TaNbO5 (Pmm2, #25), (100) in-plane biaxial strain of -2% | SevenNet-0 (machine-learned potential) | volume: 14.1 Å³ per atom
GaAs (P63/mmc, #194) | GGA-PBE | volume: 20.4 Å³ per atom [measured: GaAs (F-43m): volume 22.59 Å³/atom (diffraction)]